* monoclinic NiCr2Se2S2 (C2/m): r2SCAN+rVV10, averaged at 300 K mean hole effective mass m_h* 0.72 mₑ
* MgZnO2 (Pmc21): a calculation of effective masses (r2SCAN on HSE06's structure, without spin-orbit coupling) mean hole effective mass m_h* 2.86 mₑ, electron DOS mass 0.30 mₑ, minimum directional electron effective mass 0.30 mₑ, maximum directional electron effective mass 0.32 mₑ, vertical energy gap from the conduction band edge to the next band up 4.09 eV, valence-band DOS effective mass 5.94 mₑ
* tetragonal Y2O2Te (I4/mmm): r2SCAN+rVV10, averaged at 300 K mean hole effective mass m_h* 0.46 mₑ
* AgP8I (Pc): r2SCAN, averaged at 300 K mean hole effective mass m_h* 0.39 mₑ
* monoclinic NiCr2S4 (C2/m): r2SCAN+rVV10, averaged at 300 K mean hole effective mass m_h* 0.67 mₑ
* orthorhombic SrH2: r2SCAN+rVV10, averaged at 300 K mean hole effective mass m_h* 2.59 mₑ
* tetragonal double perovskite Sr2GaSbO6: a calculation of effective masses (r2SCAN on HSE06's structure, without spin-orbit coupling) mean hole effective mass m_h* 1.75 mₑ, electron DOS mass 0.30 mₑ, minimum directional electron effective mass 0.28 mₑ, maximum directional electron effective mass 0.32 mₑ, vertical energy gap from the conduction band edge to the next band up 3.88 eV, valence-band DOS effective mass 6.94 mₑ
* monoclinic PbSnI4 (P2/m): r2SCAN, averaged at 300 K mean hole effective mass m_h* 1.02 mₑ
* CaLu2Te2Br4 (C2/m): r2SCAN+rVV10, averaged at 300 K mean hole effective mass m_h* 0.64 mₑ
* monoclinic BaSnS2 (P21/c): r2SCAN+rVV10, averaged at 300 K mean hole effective mass m_h* 0.59 mₑ
* tetragonal Tl2PtHfS4 (I4/mcm): PBE, averaged at 300 K mean hole effective mass m_h* 0.91 mₑ
* HfSe3 (P21/m): r2SCAN+D4, averaged at 300 K mean hole effective mass m_h* 0.81 mₑ [experiment: hole mass = 0.27 m_e (along b, nano-ARPES)]
* RbCd2SbBr2 (P-4m2): r2SCAN+rVV10, averaged at 300 K mean hole effective mass m_h* 0.43 mₑ
* rhombohedral Zn2InSbO6 (R3): r2SCAN, averaged at 300 K mean hole effective mass m_h* 4.15 mₑ
* monoclinic Cd7In2Te10 (C2): r2SCAN+rVV10, averaged at 300 K mean hole effective mass m_h* 0.63 mₑ
* Li14Cd4O9 (C2/m): a calculation of effective masses (r2SCAN on HSE06's structure, without spin-orbit coupling) mean hole effective mass m_h* 0.39 mₑ, electron DOS mass 2.00 mₑ, minimum directional electron effective mass 0.49 mₑ, maximum directional electron effective mass 32.22 mₑ, vertical energy gap from the conduction band edge to the next band up 1.74 eV, valence-band DOS effective mass 1.01 mₑ
* NaNbO2 (P63/mmc): r2SCAN, averaged at 300 K mean hole effective mass m_h* 0.73 mₑ
* orthorhombic Ag2S (Cmcm): a calculation of effective masses (r2SCAN on HSE06's structure, without spin-orbit coupling) mean hole effective mass m_h* 0.78 mₑ, electron DOS mass 0.70 mₑ, minimum directional electron effective mass 0.42 mₑ, maximum directional electron effective mass 0.65 mₑ, vertical energy gap from the conduction band edge to the next band up 0.56 eV, valence-band DOS effective mass 0.87 mₑ [experiment: Ag2S (P21/c): electron mass = 0.2 m_e (300 K); Ag2S (β): hole mass = 0.23 m_e]
* monoclinic InS (C2/m): r2SCAN, averaged at 300 K mean hole effective mass m_h* 0.63 mₑ
* rhombohedral MnPtO3 (R3c): r2SCAN+rVV10, averaged at 300 K mean hole effective mass m_h* 6.84 mₑ
* cubic BaSrHfGeO6 (F-43m): a calculation of effective masses (r2SCAN on HSE06's structure, without spin-orbit coupling) mean hole effective mass m_h* 1.95 mₑ, electron DOS mass 0.94 mₑ, minimum directional electron effective mass 0.46 mₑ, maximum directional electron effective mass 0.46 mₑ, vertical energy gap from the conduction band edge to the next band up 0.69 eV, valence-band DOS effective mass 5.96 mₑ
* ScOCl (Pmmn): r2SCAN+rVV10, averaged at 300 K mean hole effective mass m_h* 2.02 mₑ
* LiSrGaN2 (P2/m): r2SCAN+rVV10, averaged at 300 K mean hole effective mass m_h* 1.11 mₑ
* orthorhombic Na2Ca3AuSb3 (Imm2): a calculation of effective masses (r2SCAN on HSE06's structure, without spin-orbit coupling) mean hole effective mass m_h* 1.23 mₑ, electron DOS mass 0.71 mₑ, minimum directional electron effective mass 0.13 mₑ, maximum directional electron effective mass 0.84 mₑ, vertical energy gap from the conduction band edge to the next band up 0.77 eV, valence-band DOS effective mass 2.60 mₑ
* rhombohedral Ba2PI (R-3m): r2SCAN+rVV10, averaged at 300 K mean hole effective mass m_h* 6.42 mₑ
* tetragonal SrInGaO4 (I-4): a calculation of effective masses (r2SCAN on HSE06's structure, without spin-orbit coupling) mean hole effective mass m_h* 1.67 mₑ, electron DOS mass 0.37 mₑ, minimum directional electron effective mass 0.36 mₑ, maximum directional electron effective mass 0.39 mₑ, vertical energy gap from the conduction band edge to the next band up 3.65 eV, valence-band DOS effective mass 1.82 mₑ
* low cristobalite (SiO2): r2SCAN, averaged at 300 K mean hole effective mass m_h* 2.46 mₑ
* rhombohedral ZrPI (R-3m): r2SCAN, averaged at 300 K mean hole effective mass m_h* 0.56 mₑ
* tetragonal Cd4P2Se (P42/nmc): r2SCAN, averaged at 300 K mean hole effective mass m_h* 0.55 mₑ
* wurtzite ZnO (P63mc): r2SCAN, averaged at 300 K mean hole effective mass m_h* 1.87 mₑ [experiment: hole mass = 0.59 m_e (wurtzite)]
* SrMnAsF (P4/nmm): r2SCAN, averaged at 300 K mean hole effective mass m_h* 0.66 mₑ
* orthorhombic KCuO (Cmcm): a calculation of effective masses (r2SCAN on HSE06's structure, without spin-orbit coupling) mean hole effective mass m_h* 1.017 mₑ, electron DOS mass 2.788 mₑ, minimum directional electron effective mass 0.905 mₑ, maximum directional electron effective mass 2.904 mₑ, vertical energy gap from the conduction band edge to the next band up 1.09 eV, valence-band DOS effective mass 9.64 mₑ